First-principles data

compound; symmetry; case; functional; volume per atom [Å^3/atom]; measured
monoclinic MoSi8W3; C2/m, monoclinic; at 2 GPa; PBEsol; 13.3; -
Cu2V4O11; C2/m; -; PBE+U; 11.6; -
monoclinic aluminum orthotantalate; C2/m, monoclinic; (001) plane strained biaxially by +0.75%; PBE; 12.2; unstrained AlTaO4 (C2/m): volume = 11.73 Å³/atom (diffraction)
chalcopyrite magnesium silicon diphosphide; -; -; PBE; 21.2; volume = 20.65 Å³/atom (diffraction)